Compound	Space group	Method	Formation energy from the elements [eV atom⁻¹]	experiment
NiAs-type PdSb	-	DFT-r2SCAN	-0.43	-
CaPtF6	P-31c	r²SCAN+rVV10	-2.60	-
Y2PdCu	Fm-3m	DFT-PBE	-0.56	-
CsSn2BrCl4	I4/mcm	r²SCAN+rVV10	-1.46	-
RbI7	P2_1/c	r²SCAN+rVV10	-0.41	-
BaSiO3	R-3m	DFT-r2SCAN	-2.99	BaSiO3 (P212121): formation enthalpy = -1623 kJ/mol (tabulated standard value)
NiPdO4	P21/c	r²SCAN+rVV10	-0.67	-
PbSbO2Cl	I4mm	rev-vdW-DF2	-1.38	-
BaAlSiH	P3m1	r²SCAN+rVV10	-0.56	-
Zr2Bi2H	P-4m2	r²SCAN+rVV10	-0.49	-
Er5Pt4	R-3m	DFT-r2SCAN	-1.27	-
Ir2ZnB2	I4/mmm	DFT-r2SCAN	-0.35	-